Computed values

face-centered cubic Cu, (001) in-plane biaxial strain of +0.8% by CHGNet 0.3.0 (machine-learned potential) → strain-induced change in total energy 0.369 meV per atom, average in-plane stress (tensile positive) 0.599 GPa
W2MoCrN4 [P3m1] by DFT (PBE) (remark: doubtful) → atomic volume 9.8 Å³ per atom
AlInCu2O4 [P-3m1] by DFT (PBE) (remark: doubtful) → ⟨ε∞⟩ 5.426
wurtzite AlN by PET-OMat-S (machine-learned potential) → second-order elastic constant C44 113.0 GPa, Poisson's ratio νH in the Hill approximation 0.231, HV (empirical estimate) 18.79 GPa, longitudinal sound velocity vl (polycrystalline) 10.54 km/s, transverse wave speed cT in a polycrystalline solid 6.236 km/s, elastic-constant Debye temperature TD 935.3 K; vs experiment: C44 118 GPa, Poisson's ratio 0.25 (ceramic, hot-pressed), Knoop hardness 1200 kgf/mm² (wurtzite, 300 K), longitudinal speed of sound 10800 m/s, transverse speed of sound 6333 m/s (wurtzite), Debye temperature 950 K
Co2FeSi [Fm-3m] by DFT (PBE) → cell length a 5.624 Å, ρ 7.535 g/cm^3, nearest-neighbor distance averaged over all atoms 2.435 Å; vs experiment: a = 5.64 Å (Heusler)
CsLaSeTe [Pmm2] by DFT (PBE) → ρ 3.686 g/cm^3, nearest-neighbor distance averaged over all atoms 3.117 Å, cell length a 4.820 Å, lattice parameter b 5.115 Å, unit-cell parameter c 8.740 Å, average of the 4 shortest interatomic distances from the La site 2.999 Å
VMoSiN [R3m], at 1.5 GPa by WC → calculated band gap Eg 0.00 eV
In4SbAs3 [P-43m] by SevenNet-l3i5 (machine-learned potential) → atomic volume 31.2 Å³ per atom
In2GaAl2P5 [Cm], -3% biaxial strain in the (001) plane by GFN1-xTB (tight binding) → strain-induced change in total energy 15.24 meV per atom, average in-plane stress (tensile positive) -3.585 GPa
InGaAlP3 [Cm], +0.8% biaxial strain in the (100) plane by DFT (PBEsol) → hole effective mass mh* harmonically averaged over directions 0.239 mₑ, strain-induced change in total energy 1.325 meV per atom, average in-plane stress (tensile positive) 1.264 GPa
TiLa2O5 [Pnma], (001) in-plane biaxial strain of -1% by r2SCAN meta-GGA → electron effective mass 2.15 mₑ
BiNbLi2O6 [R-3] by MACE-MPA-0 (machine-learned potential) → atomic volume 11.9 Å³ per atom
HfZrTi2Se8 [C222] by DFT (PBE) (remark: doubtful: it includes the strain energy of another functional's geometry) → formation energy from the elements -1.03 eV atom⁻¹
NiCoFe [P3m1] by MEAM (force field) → atomic volume 11.3 Å³ per atom
NbPCl [P-6m2] by optB88-vdW → DOS near EF (about ±0.4 eV) 0.653 states/eV per atom
Zr5HfN6 [Cm], (001) in-plane biaxial strain of -1.6% by DFT (PBEsol) → DOS near EF (about ±0.4 eV) 0.248 states/eV per atom, strain-induced change in total energy 10.53 meV per atom, average in-plane stress (tensile positive) -9.139 GPa
Mn5Se8 [C2/m] by DFT (PBEsol) → atomic volume 17.8 Å³ per atom
zinc-blende CdSe [F-43m] by r2SCAN meta-GGA → calculated lowest direct band-gap energy E_dir 1.019 eV; vs experiment: band gap 1.67 eV (zincblende)
YLaO3 [P3m1], (11-20) in-plane biaxial strain of -3.6% by B3LYP → calculated band gap Eg 5.83 eV
B2NAs [P-4m2], -0.5% biaxial strain in the (110) plane by rSCAN → strain-induced change in total energy 0.801 meV per atom, average in-plane stress (tensile positive) -2.470 GPa
SnTi2O6 [C2], (001) in-plane biaxial strain of -1% by r2SCAN meta-GGA → calculated lowest direct band-gap energy E_dir 4.197 eV
Mg6SeSTe4 [P3] by r2SCAN meta-GGA → hole effective mass mh* harmonically averaged over directions 0.540 mₑ
AgRbF3 [Pm-3m], +1% strain along the [111] axis, no transverse cell relaxation by SevenNet-0 (machine-learned potential) → strain-induced change in total energy 0.267 meV per atom, uniaxial stress (tension positive) 0.485 GPa
ScTaGeO [P-6m2] by MACE-MPA-0 (machine-learned potential) → frequency of the lowest Γ-point optical mode (negative values denote imaginary frequencies) 41.67 cm⁻¹
ZnPbO2 [P2_1/m] by rVV10 → average of the 4 shortest interatomic distances from the Pb site 2.464 Å
CuW [R-3m], (0001) in-plane biaxial strain of -0.75% by SevenNet-0 (machine-learned potential) → strain-induced change in total energy 5.631 meV per atom, average in-plane stress (tensile positive) -8.511 GPa
Hf2ZrTiN4 [Cmmm], at 2 GPa by DFT (PBEsol) → atomic volume 10.9 Å³ per atom
ReMoO6 [P4/mmm], +2% biaxial strain in the (001) plane by r2SCAN meta-GGA → DOS near EF (about ±0.2 eV) 0.164 states/eV per atom, strain-induced change in total energy 21.61 meV per atom, average in-plane stress (tensile positive) 12.07 GPa
Hg [P6/mmm] by DFT-LDA → mean Fermi velocity ⟨vF⟩ 10.15 10⁵ m/s
VTi3O8 [Cmmm], initial structure: Cmmm, form 1 by HSE06 hybrid DFT → magnetic moment per atom 0.08 μB per atom
Mg2HgSTe2 [P3m1] by DFT (PBEsol) → incompressibility 42 GPa
B2 GaCo, (110) in-plane biaxial strain of +3% by DFT (PBE) → atomic volume 12.4 Å³ per atom; vs experiment: unstrained GaCo (Pm-3m): volume 11.92 Å³/atom (diffraction)